DFT results

Na3WO3F3 [No. 146] (+2.4% [0001] uniaxial strain) was studied in AM05, where its energy relative to the unstrained structure equals 1.209 meV atom⁻¹ and its stress along the uniaxial loading direction (positive for tension) equals 1.184 GPa.
Within DFT (r2SCAN), CsCl-type RhIn [No. 221] (-2% equibiaxial strain in (001)) is found to have a lowest zone-center optical phonon frequency (negative if imaginary) of 170.7 cm⁻¹.
Within rVV10, I8BrCl3 [No. 1] is found to have a compression modulus of 13 GPa.
LaHfPd2Ga2 [No. 164] was studied in MACE-MPA-0 (machine-learned potential), where its mean atomic volume equals 20.3 Å³ per atom.
Ga4CO4 [No. 82] (+1.5% [110] uniaxial strain) was studied in B1WC, where its computed energy gap equals 3.33 eV.
WP2 [Cmc21] (+2% biaxial strain in the (100) plane) was studied in DFT (r2SCAN), where its DOS near EF (about ±0.2 eV) equals 0.160 states/eV per atom, its energy relative to the unstrained structure equals 15.54 meV atom⁻¹ and its average in-plane stress (tensile positive) equals 8.165 GPa.
Within BEEF-vdW, NiRhAl2 [P4/mmm] is found to have a mean atomic volume of 13.1 Å³ per atom.
InAl2NP2 [No. 8] was studied in r²SCAN+SOC, where its formation energy from the elements equals -0.62 eV per atom.
Within rev-vdW-DF2, InSbS [C2/m] is found to have a computed energy gap of 0.78 eV.
Mg2PdSi2 [No. 127] was studied in hybrid DFT (HSE06), where its computed energy gap equals 0.00 eV.
cubic calcium difluoride was studied in GW (G0W0@r²SCAN), where its computed Eg (direct) equals 11.14 eV. In experiments on it, the smallest direct gap is 12.1 eV (far-UV reflectance).
Within DFT-PBEsol, Cd2Zr2Zn [No. 139] (fixed Mg2Zr2Zn cell) is found to have a c-axis resistivity–mean free path product of 46.16 10⁻¹⁶ Ω m².
Within r²SCAN+SOC, Ca3BN3 [No. 123] is found to have a mean atomic volume of 14.6 Å³ per atom. Experiment gives Ca3BN3 (P4/mmm) a volume of 14.78 Å³/atom (diffraction).
pyrochlore scandium pyrosilicate (-2% equibiaxial strain in (111)) was studied in DFT-PBEsol, where its mean atomic volume equals 8.9 Å³ per atom. Experimentally, unstrained Sc2Si2O7 (C2/m) has a volume of 11.47 Å³/atom (diffraction).
KAuS [No. 63] was studied in DFT (r2SCAN), where its lowest zone-center optical phonon frequency (negative if imaginary) equals 45.76 cm⁻¹.
ordered GaP0.25As0.25Sb0.5 [No. 25] (+0.75% [010] uniaxial strain) was studied in DFT (r2SCAN), where its mean atomic volume equals 25.1 Å³ per atom.